Calculated properties

crystal & symmetry & case & experimental value & method & remark & result \\
\hline
cubic Fe & Fm-3m & - & Fe (cubic): bulk modulus = 166.93 GPa (298 K) & PBEsol & - & incompressibility 298 GPa \\
Ta2Pt9Ni & P4/mmm & - & - & r²SCAN & doubtful & ΔEf -0.56 eV per atom \\
rhombohedral Sc4Ca2SrO9 & R32 & - & - & MACE-MPA-0+D3(BJ) (machine-learned potential) & - & ΔEf -3.51 eV per atom \\
K2BiSbO4 & C2 & - & - & r²SCAN & - & ΔEf -1.57 eV per atom \\
Nb2MoO8 & Cmm2 & on the lattice of V2MoO8 & - & PBEsol & - & calculated direct band gap 1.922 eV \\
tetragonal CBrN & P4/nmm & at 0.5 GPa & CBrN (Pmmn) at ambient pressure: highest zone-centre phonon = 2190 cm⁻¹ (polycrystal, 78 K, Raman) & LDA & without LO-TO splitting & ω_max(Γ) 2207 1/cm \\
orthorhombic Ni2CoMn & Pmmm & -0.75% biaxial strain in the (001) plane & - & LDA & - & DOS near EF (about ±0.4 eV) 1.383 states/eV per atom; largest local spin magnetic moment μ_spin 2.489 Bohr magnetons \\
trigonal Zn2BaAs2 & P-3m1 & +1% biaxial strain in the (0001) plane & unstrained Zn2BaAs2 (Pnma): volume = 23.19 Å³/atom (diffraction) & r²SCAN-L & - & volume per atom 24.5 Å³ per atom \\
orthorhombic Ni3CuV4 & Fmm2 & +1.5% biaxial strain in the (001) plane & - & r²SCAN & - & longest Cu–neighbour distance in the first coordination sphere 2.636 angstrom; lattice strain perpendicular to the (001) planes -1.207 % \\
orthorhombic TiCu2SeTe2 & Cmc21 & -1% uniaxial strain along [010] & - & BEEF-vdW & doubtful: the cells may be in different spin or electronic states, so their differences needn't come from the stated change & volume per atom 22.2 Å³ per atom \\
tetragonal HgK2SiSe4 & I-42m & - & - & MACE-MPA-0+D3(BJ) (machine-learned potential) & - & ΔEf -0.81 eV per atom \\
SrCaNb2O6 & I-42m & - & - & r²SCAN & - & density 5.329 g/cm3; mean nearest-neighbour distance 2.134 angstrom; lattice parameter a 5.618 angstrom; c-axis length 8.087 angstrom; ⟨dNN⟩ (Nb site, 6-fold coordination) 2.024 angstrom \\
tetragonal Sb2AlP2As & I4/mmm & - & - & PBEsol & - & arithmetic mean of the Voigt and Reuss shear moduli 52.83 GPa; polycrystalline Young's modulus (Hill) 131.7 GPa; C11 155.6 GPa; C12 90.41 GPa; C13 16.85 GPa; C33 218.4 GPa \\
Ag2Zn2AlGaSe6 & P1 & - & - & HSE06 & - & longest Ag–neighbour distance in the first coordination sphere 2.668 angstrom \\
Ta2MoCoIr2Si3 & Amm2 & - & - & r²SCAN & - & DOS near EF (about ±0.2 eV) 0.775 states/eV per atom \\
monoclinic VMgF6 & C2/m & C2/m order with 100% unlike pairs & - & HSE06 & - & largest local spin magnetic moment μ_spin 0.837 Bohr magnetons \\
Ir2Ga5 & C2/c & - & - & PET-OMat-S (machine-learned potential) & - & volume per atom 16.8 Å³ per atom \\
tetragonal GeO2 & I4/m & - & GeO2 (rutile, P42/mnm): band gap = 4.68 eV & HSE06 & - & calculated band-gap energy 4.92 eV \\
hexagonal Au5Mo & P-62m & +2% biaxial strain in the (0001) plane & - & PBEsol & - & volume per atom 17.0 Å³ per atom \\
LaAu4Al3 & P4/mmm & on the lattice of LaAu4Ga3 & - & PBEsol & - & arithmetic mean of the Voigt and Reuss shear moduli 26.45 GPa; polycrystalline Young's modulus (Hill) 73.24 GPa; C11 147.9 GPa; C12 59.02 GPa; C13 95.80 GPa; C33 174.6 GPa \\
GeBi2Se2Te2 & R-3m & - & - & PBEsol & without LO-TO splitting & ω_max(Γ) 156 1/cm \\
trigonal Pd2ZrO6 & P-31m & - & - & r²SCAN0 & - & calculated direct band gap 3.917 eV \\
tetragonal CoFeCaC2 & I-4m2 & - & - & PBEsol & without LO-TO splitting & ω_max(Γ) 606 1/cm \\
triclinic CuAg2PO4 & P1 & +0.8% uniaxial strain along [001] & - & SevenNet-l3i5 (machine-learned potential) & - & volume per atom 13.5 Å³ per atom \\
orthorhombic MnTlAgTe2 & F222 & at 0.5 GPa & - & MACE-MPA-0 (machine-learned potential) & - & volume per atom 28.9 Å³ per atom \\
hexagonal LiAu5 & P-62m & - & - & PET-OMat-S (machine-learned potential) & - & volume per atom 17.4 Å³ per atom \\
triclinic C22H12S4 & P-1 & at 4 GPa & - & rVV10 & doubtful: the cell isn't fully relaxed & hole conductivity effective mass (directional harmonic mean) 3.497 m₀ \\
cubic CuCoRhW & F-43m & on the lattice of NbRhCoCu & - & PBEsol+DMFT & - & maximum long-time d-shell magnetic moment in the paramagnetic phase 0.553 Bohr magnetons; highest instantaneous on-site magnetic moment of the d electrons 1.544 Bohr magnetons; quasiparticle mass enhancement 1/Z 1.524 \\
LaCrCl2F4 & I4/mmm & +1% biaxial strain in the (001) plane & - & r²SCAN+rVV10 & - & magnetic moment per atom 0.38 μB/atom \\
trigonal Hg3Ti9CN2 & P-3m1 & on the lattice of Ti9Zn3CN2 & - & r²SCAN & - & DOS near EF (about ±0.4 eV) 0.764 states/eV per atom \\
rhombohedral ordered CGe0.5Si0.5 & R3m & at 4 GPa & - & GFN1-xTB (tight binding) & - & DOS near EF (about ±0.2 eV) 0.310 states/eV per atom \\
Mg4LaIn3 & P4/mmm & - & - & r²SCAN+SOC & - & volume per atom 26.3 Å³ per atom \\